DFT results

compound, symmetry, case, method, remark, result, experiment
ordered Hf0.5Ti0.5MoWO9, No. 107, -, GGA-PBEsol, doubtful: two programs disagree under PBEsol, magnetic moment 0.15 μ_B/atom, -
Sc3BiTe2(110), No. 139, 5.8-Å-thick slab, HSEsol, doubtful: it includes the strain energy of another functional's geometry, surface energy σ 0.40 J/m^2, -
Ca3Ir2Si4, No. 12, "neutral Ir antisite on the Si site (next to 3 Ir), calculated in a cell of 27 atoms", r2SCAN+SOC, -, DOS near E_F (about ±0.4 eV) 0.435 states/eV per atom, -
TiAg3Zn12, No. 123, "In-on-Ag substitution (site 1 of 2), on 1 of 6 sublattice sites", HSE, -, DOS near E_F (about ±0.4 eV) 0.292 states/eV per atom, -
cotunnite HfO2(010), No. 62, 9.9-Å-thick slab, GGA-PBEsol, -, theoretical VBM–CBM gap 3.69 eV, bulk HfO2 (phase not stated): band gap = 5.5 eV
Ta2Mn, No. 139, -, r²SCAN, -, DOS near E_F (about ±0.4 eV) 0.393 states/eV per atom, -
Ta2MoCo5, No. 47, -, GGA-PBEsol, -, DOS near E_F (about ±0.4 eV) 1.068 states/eV per atom, -
Ti3CrRu4, No. 123, -, GGA-PBEsol, -, cell parameter a 3.030 Å; cell length c 12.03 Å, -
ordered Zr0.5Ti0.5GeTe, No. 99, -, HSE, -, theoretical gap between the highest occupied and lowest unoccupied levels 0.000 eV, -
Sc3ZnO, P63/m, "C substituting for O, 1 in 6", SOGGA11, doubtful: it includes the strain energy of another functional's geometry, energy of substitution 3.18 eV, -
Mg4NbRh5(110), No. 123, 8.8-Å-thick slab, r2SCAN+D3(BJ), -, electron work function 4.37 eV, -
Sc2S3(10-10), No. 167, 7.4-Å-thick slab, HSE, -, surface energy σ 0.54 J/m^2, -
VSn2(0001), No. 180, 9.7-Å-thick slab, r²SCAN, doubtful, electron work function 4.25 eV, -
WO2Cl2, No. 9, "two-dimensional crystal, 1 ML", HSE12s, doubtful, directionally averaged hole effective mass (harmonic mean) 1.549 m_e, -
MnGe, P6/mmm, -, r2SCAN+rVV10, -, magnetic moment 1.10 μ_B/atom, "MnGe (cubic B20 (FeSi type), P213): saturation moment per atom = 1 μB (ceramic, high-field magnetisation)"
SrLaAuSTe2(010), No. 63, 7.2-Å-thick slab, HISS+SOC, -, theoretical lowest direct bandgap 1.750 eV, -
RbFeSe2, No. 15, -, LDA, -, largest on-site spin moment 3.195 μ_B, "ordered moment = 2.66 μB (for Fe, moment perpendicular to chain)"
CaZrP2(11-20), No. 160, 5.7-Å-thick slab, GGA-PBEsol, -, valence band maximum below the vacuum level 3.98 eV, -
La3Ir2PtSn3(10-10), No. 189, 6.5-Å-thick slab, HSE12s, doubtful: it includes the strain energy of another functional's geometry, surface energy σ 1.13 J/m^2, -
InSbSe2, R-3m, "(11-20) surface, 14.6 Å film", LDA, -, electron work function 4.35 eV, -
V14MoIr, P4/mmm, -, HISS, -, DOS near E_F (about ±0.4 eV) 1.044 states/eV per atom, -
NaCr5Se8, No. 12, -, r2SCAN+rVV10, -, largest on-site spin moment 3.191 μ_B, -
V8AlGe2, C2/m, "(001) surface, 11.2 Å film", r²SCAN, "doubtful: the cells may be in different spin or electronic states, so their differences needn't come from the stated change", electron work function 3.56 eV, -
Cr2As(100), No. 129, 10.5-Å-thick slab, LDA, doubtful, DOS near E_F (about ±0.2 eV) 0.978 states/eV per atom; DOS spin polarization near E_F -2.21 %; largest on-site spin moment 2.926 μ_B, -
Ga13CN, No. 160, -, HSE, -, θ_D^el 358.1 K, -
Cu3Al2(10-11), No. 166, 7.0-Å-thick slab, GGA-PBEsol, -, electron work function 4.34 eV, -
Pt5Cu, C2/m, "(100) surface, 17.4 Å film", GGA-PBEsol, -, DOS near E_F (about ±0.2 eV) 1.238 states/eV per atom, -
YSc2Ga3N6, No. 12, "neutral Ga monovacancy (site 1 of 2), 36-atom supercell, elemental reference states", PET-OMat-S+D3(BJ) (machine-learned potential), -, defect formation enthalpy ΔH_f 5.34 eV, -
BeZn4S3Te2, No. 160, "Ag-on-Zn substitution (site 3 of 4), 25% Ag-doped", r2SCANh, -, theoretical gap between the highest occupied and lowest unoccupied levels 0.000 eV, -
Al2V2O7(001), No. 15, 9.7-Å-thick slab, r2SCAN+D3(BJ)-ATM, -, CBM depth below vacuum 5.04 eV, -
InSn2, -, "(001) film, about 7 Å thick, with Si for the outermost Sn", PBEsol+SOC, doubtful, electron work function 4.66 eV, -
MgB2S4, No. 87, "neutral S monovacancy, 56-atom supercell, elemental reference states", r²SCAN, -, defect formation enthalpy ΔH_f 3.68 eV, -